alpha-ThSiO4: theory against experiment

Lattice constant c: calculated: DFT (r2SCAN) 6.328 Å | measured: 6.319 Å (thorite, X-ray diffraction); 6.327 Å (precision X-ray powder photographs)
Density: calculated: hybrid DFT (HSE06) 6.69 g/cm³; DFT (r2SCAN) 6.65 g/cm³; r²SCAN+U+rVV10 6.7 g/cm³; r²SCAN0 6.74 g/cm³; PBE0 6.69 g/cm³; DFT (PBE) 6.54 g/cm³; r²SCAN+rVV10 6.7 g/cm³ | measured: 6.7 g/cm³ (thorite); 6.696 g/cm³ (thorite, zircon type, from X-ray cell); 6.668 g/cm³ (thorite, X-ray); 6.71 g/cm³ (α, zircon type (thorite), hydrothermal)
Volume: calculated: PBE0 13.4 Å³/atom; r²SCAN+D3(BJ)-ATM 13.42 Å³/atom; SevenNet-0 (machine-learned potential) 13.7 Å³/atom; hybrid DFT (HSE06) 13.41 Å³/atom; DFT (PBE) 13.71 Å³/atom; DFT (LDA) 13.06 Å³/atom; AFQMC on the volume (with the RPA's size correction) 13.52 Å³/atom; r²SCAN+D4 13.4 Å³/atom; r²SCAN+rVV10 13.39 Å³/atom; DFT (r2SCAN) 13.48 Å³/atom; MACE-MPA-0 (machine-learned potential) 13.78 Å³/atom; DFT (PBEsol) 13.35 Å³/atom; revTPSS 13.57 Å³/atom; r²SCAN0 13.3 Å³/atom | measured: 13.39 Å³/atom (diffraction); 13.45 Å³/atom (diffraction); 13.43 Å³/atom (diffraction)